With HSE06, we obtain for LaIrSiN (space group P4/nmm, No. 129) a volume of 16.4 Å³/atom.
With r²SCAN+SOC, we obtain for Zr3PdPt2Zn3In3 (space group Imm2, No. 44) a volume of 17.8 Å³/atom.
With r²SCAN+rVV10, we obtain for ScNi4Cu (space group F-43m, No. 216) a volume of 12.1 Å³/atom.
With MACE-MPA-0 (machine-learned potential), we obtain for K2TlInI4 (space group P2/m) a volume of 45.7 Å³/atom.
Calculations on ordered HgSe0.5Te0.5 (space group Pmn2_1, No. 31) with Stillinger-Weber (force field) yield a volume of 30.8 Å³/atom.
With PBEsol, we obtain for CaZn (space group Pm-3m, No. 221) a volume of 23.5 Å³/atom.
With HSE06, we obtain for rock-salt SnSe (space group Fm-3m, No. 225) (+2.4% uniaxial strain along [110]) a volume of 27.3 Å³/atom. In experiments on unstrained SnSe (Fm-3m), the volume is 27.27 Å³/atom (diffraction).
With PET-OMAD-S (machine-learned potential), we obtain for Sr3Ca3SnS8 (space group R-3m) (-3% uniaxial strain along [11-20]) a volume of 25.1 Å³/atom.
Calculations on Cs2HfCl4Br2 (space group C2/m) (+1% biaxial strain in the (100) plane) with PBEsol yield a volume of 32.2 Å³/atom.
Calculations on Sn3C (space group P-3m1, No. 164) with r2SCAN yield a volume of 24.0 Å³/atom.
With PET-MAD-S 1.6 (machine-learned potential), we obtain for Sr2N2F (space group C2/c, No. 15) a volume of 18.0 Å³/atom.
With PBEsol, we obtain for wurtzite InP (space group P6_3mc, No. 186) (-4.5% biaxial strain in the (10-10) plane) a volume of 24.0 Å³/atom. Experimentally, unstrained InP (F-43m) has a volume of 25.27 Å³/atom (diffraction).
With PBEsol, we obtain for Nb5VC6 (space group P-3m1, No. 164) a volume of 10.6 Å³/atom.
With r²SCAN+SOC, we obtain for Pd3Au2Sn (space group P2/m, No. 10) a volume of 16.5 Å³/atom.
Calculations on ordered Zr0.25Ti0.75S2 (space group R-3m, No. 166) (at 6 GPa) with optB88-vdW yield a volume of 18.5 Å³/atom.
Calculations on Au5In (space group P-62m, No. 189) with MS-B86bl yield a volume of 17.6 Å³/atom.
Calculations on Sr2Cr3As2O2 (space group I-4m2, No. 119) (at 4 GPa) with r²SCAN+rVV10 yield a volume of 15.9 Å³/atom.
Calculations on HfMo2C2N (space group P3m1) with r²SCAN-L yield a volume of 11.2 Å³/atom.
Calculations on B1 ScP with LDA yield a volume of 17.6 Å³/atom. Experimentally, ScP (Fm-3m) has a volume of 18.74 Å³/atom (diffraction).
With rigid-ion Morse (force field), we obtain for normal spinel MgAl2O4 (-1% biaxial strain in the (110) plane) a volume of 9.3 Å³/atom. Experimentally, unstrained MgAl2O4 (Fd-3m) has a volume of 9.42 Å³/atom (diffraction).
Calculations on Sc4CS2 (space group Cmmm, No. 65) with optB88-vdW yield a volume of 18.4 Å³/atom.
With PET-MAD-S 1.6+D3(BJ) (machine-learned potential), we obtain for 1T-HfS2 (space group P-3m1) (at 1.5 GPa) a volume of 21.4 Å³/atom.
With r2SCAN, we obtain for Zr3TiBi2Sb2 (space group P3m1) a volume of 24.9 Å³/atom.
Calculations on ScPtPd2 (space group P4/mmm) with r²SCAN+SOC yield a volume of 15.7 Å³/atom.